CV2 (P-3m1), uniaxial strain ∥ [0001]: +3%, transverse dimensions constant by SCAN → average DOS within approximately ±0.2 eV of the Fermi level 0.406 states/eV per atom, mean Fermi speed 2.248 10⁵ m/s, energy relative to the unstrained structure 11.45 meV/atom, uniaxial stress σ (positive in tension) 12.45 GPa
InCuSnS3 (P21/m) by GGA-PBEsol → calculated direct band gap 0.712 eV
Te2Zr3 (I4/mmm) by HSEsol → calculated band-gap energy 0.00 eV
AgGa4InSe4Te4 (P-42m) by GGA-PBEsol → volume 27.7 Å³/atom
Al3AsGa2P4 (Imm2), under biaxial strain of -2.4% in the (010) plane by GGA-PBEsol → calculated band-gap energy 0.98 eV
Se5TeTi3 (P31m) by rVV10 → ΔH_f -1.01 eV atom⁻¹
KLiSO4 (F-43m) by r²SCAN → volume 15.8 Å³/atom [measured: KLiSO4 (P63): volume 14.12 Å³/atom (diffraction)]
Al5As3In2Sb4 (R3m), under 1 GPa pressure by r²SCAN+D4 → volume 27.4 Å³/atom
PbSe3TeZn3 (Pmm2) by r²SCAN+rVV10 (remark: doubtful: it includes the strain energy of another functional's geometry) → ΔH_f -0.58 eV atom⁻¹
Ga2Ge2O7 (C2/m) by GGA-PBEsol → electron effective mass m* 0.26 m0
CrRh2 (Immm) by HSE (remark: not the ground state; doubtful) → volume 12.8 Å³/atom
Al2Cs2P2S (C2/m), under biaxial strain of +2% in the (001) plane by HSE12s+SOC → lowest zone-center optical phonon frequency (negative if imaginary) 49.95 cm-1
Ba2Br2MgS2 (I4/mmm) by r²SCAN0 → volume 29.1 Å³/atom
ordered Mg0.6Zn0.4O (C2/m) by r²SCAN → length of lattice vector a 9.927 Å, cell length b 2.993 Å, unit cell dimension c 7.323 Å, theoretical density 4.976 g/cc, average nearest-neighbor distance 2.105 Å, cell angle beta (conventional cell) 119.5 °
Ca3GeF2 (Cmcm) by GGA-PBEsol (remark: without LO-TO splitting) → top zone-centre optical mode 440 cm-1
CaMn2P2 (P-3m1), -0.75% uniaxial strain along [0001] by GGA-PBEsol → lowest zone-center optical phonon frequency (negative if imaginary) 156.7 cm-1